With r²SCANh, we obtain for Zn$_{10}$Si$_{9}$As$_{4}$P$_{12}$Te$_{4}$ [I$\bar{4}$] a calculated minimum direct energy gap of 1.94 eV, a calculated E$_{gap}$ with SO coupling of 1.82 eV, a ρ$_{calc}$ of 4.24 g/cm3 and an energy above the convex hull of competing phases of 48 meV atom⁻¹.
Calculations on half-Heusler ScNiSb with HSE06 yield a calculated minimum direct energy gap of 1.56 eV, a ρ$_{calc}$ of 6.70 g/cm3 and an energy above the convex hull of competing phases of -300 meV atom⁻¹.
With HSE06, we obtain for thallium aluminum fluoride (TlAlF$_{6}$) [Fm$\bar{3}$m] a calculated minimum direct energy gap of 5.34 eV and a calculated E$_{gap}$ with SO coupling of 5.35 eV.
Calculations on francium cesium hydride (Fr$_{2}$CsH$_{3}$) [P$\bar{3}$m1] with HSE06 yield a calculated minimum direct energy gap of 3.42 eV.
With HSE06, we obtain for hexagonal ZnIn$_{2}$S$_{4}$ [P$\bar{3}$m1] a calculated minimum direct energy gap of 1.05 eV. Measurements on ZnIn2S4 (hexagonal, P63mc) find an optical gap of 2.44 eV (powder, hydrothermal flower-like particles about 1 um across, approximate value, UV-vis diffuse reflectance).
With HSE06, we obtain for ordered Cd$_{0.5}$Zn$_{0.5}$Se$_{0.5}$S$_{0.5}$ [R3m] a calculated minimum direct energy gap of 1.63 eV. Experimentally, Cd0.5Zn0.5Se0.5S0.5 (wurtzite, P63mc) has a band gap of 2.43 eV (film, 300 K, optical transmission).
With HSE06, we obtain for lithium gallium arsenide (LiGaAs$_{4}$) [F222] a calculated minimum direct energy gap of 2.04 eV.
Calculations on stannite-type Cu$_{2}$HgSiTe$_{4}$ with HSE06 yield a calculated minimum direct energy gap of 0.88 eV.
With HSEsol, we obtain for lanthanum gallium nitride (LaGaN$_{2}$) [P3$_{1}$21] a calculated minimum direct energy gap of 4.06 eV, a ρ$_{calc}$ of 6.65 g/cm3 and an energy above the convex hull of competing phases of 28 meV atom⁻¹.
Calculations on thallium gallium aluminum arsenide (TlGaAl$_{2}$As$_{4}$) [I$\bar{4}$] with HSE06 yield a calculated minimum direct energy gap of 1.39 eV.
Calculations on HgHf$_{2}$Zr$_{3}$Ta$_{2}$O$_{16}$ [P1] with HSE06 yield a calculated minimum direct energy gap of 4.17 eV.
With HSE06, we obtain for HgAl2SiAs4 [Pmn21] a calculated minimum direct energy gap of 1.78 eV, a calculated E$_{gap}$ with SO coupling of 1.68 eV, a ρ$_{calc}$ of 5.17 g/cm3 and an energy above the convex hull of competing phases of 16 meV atom⁻¹.